| formula | space group | case | functional | remark | average volume per atom [A^3/atom] | expt. |
|---|---|---|---|---|---|---|
| C20H14MnS10 | P-1 | - | LDA+U | doubtful | 12.0 | - |
| ordered In<sub>0.25</sub>Al<sub>0.75</sub>Sb<sub>0.5</sub>As<sub>0.5</sub> | R3m | (0001) plane strained biaxially by -0.75% | GGA-PBEsol | - | 26.9 | - |
| BaAgCl<sub>6</sub> | C2/m | - | PET-MAD-S 1.6 (machine-learned potential) | - | 26.3 | - |
| TaW2S2Se4 | P3m1 | at 1 GPa | rVV10 | - | 20.9 | - |
| Rb2Mn3O4 | C2/c | - | PBE+U | - | 17.5 | - |
| TiSn<sub>3</sub>S<sub>6</sub>Se<sub>2</sub> | C2 | at 0.5 GPa | r²SCAN | - | 23.5 | - |
| PdZn | Pmmn | - | HISS | - | 14.6 | PdZn (P4/mmm): volume 14.06 Å³/atom (diffraction) |
| ordered Al<sub>0.25</sub>Ga<sub>0.75</sub>SBr | Cm | - | HSE06+D3 | - | 26.4 | - |